* Al6P5As (No. 156), +1% biaxial strain in the (0001) plane: DFT-LDA average volume per atom 21 Å3/atom
* Al3NPAs (No. 156): DFT-LDA average volume per atom 17 Å3/atom
* Ge3C (P-6m2): r²SCAN average volume per atom 17 Å3/atom
* MoSiC2 (No. 186), -1% biaxial strain in the (0001) plane: PW91 average volume per atom 12 Å3/atom
* Si7C (No. 156): PET-MAD-S 1.6 (machine-learned potential) average volume per atom 18 Å3/atom
* LuSiGeTaO8 (No. 119): DFT-LDA average volume per atom 11 Å3/atom
* YAlN2 (No. 156): DFT-LDA average volume per atom 14 Å3/atom
* ditantalum pentoxide (Ta2O5) (No. 139): MACE-MPA-0 (machine-learned potential) average volume per atom 19 Å3/atom; vs measured: Ta2O5 (Pmmm): volume 12.73 Å³/atom (diffraction)
* Sr2TiNbO6 (P4/mmm), at 9 GPa: r²SCAN average volume per atom 12 Å3/atom
* 21R-carborundum: Tersoff (force field) average volume per atom 10 Å3/atom; vs measured: SiC (P3m1): volume 10.35 Å³/atom (diffraction)
* Sn2GeSiO8 (No. 35), -1.5% biaxial strain in the (010) plane: GGA-PBE average volume per atom 10 Å3/atom
* aluminium nitride (AlN) (No. 225): LAK average volume per atom 8 Å3/atom; vs measured: AlN (P63mc): volume 10.43 Å³/atom (diffraction)